Formula  Symmetry  System  Theory  Computed smallest direct gap [eV]  experiment
orthorhombic TlO<sub>4</sub>Cl  Pnma  (010) surface plane, 8.6 Å film  DFT-HSE06  6.016  -
Zn<sub>3</sub>HgCdTe<sub>5</sub>  Cm  -  DFT-HSE06  1.409  -
Bi<sub>2</sub>Se<sub>2</sub>Te  Immm  -  DFT-HSE06  0.863  Bi2Se2Te (alloy, R-3m): band gap = 0.25 eV (ARPES at 10-80 K)
Ca3SnSe4  P4/mmm  (110) surface, 11.8 Å film  DFT-HSE06  1.996  -
PdCs<sub>2</sub>Te<sub>2</sub>  Immm  (100) surface plane, 8.1 Å film  DFT-HSE06  0.952  -
Ga4Al2AsSb5  C2  -  DFT (LDA)  0.246  -
CaCs<sub>2</sub>I<sub>4</sub>  I4/mmm  -  rev-vdW-DF2  3.729  -
ScSr<sub>2</sub>O<sub>3</sub>Cl  P4/nmm  (100) surface plane, 8.1 Å film  DFT-r2SCAN  4.038  -
Ga<sub>5</sub>N<sub>2</sub>As<sub>2</sub>Sb  R3m  (11-20) surface plane, 3.7 Å film  DFT-HSE06  2.408  -
SiC  Amm2  -  HISS  1.518  SiC (3C, F-43m): smallest direct gap = 5.8 eV (X5v-X1c critical point transition, assigned with band calculation, reflectivity)
SnAlBaH  -  (11-20) film, about 11 Å thick (on the ordered crystal's own axes)  DFT-r2SCAN  0.736  -
BeHgS2  Pmn21  (100) surface, 3.7 Å film  DFT-HSE06  3.493  -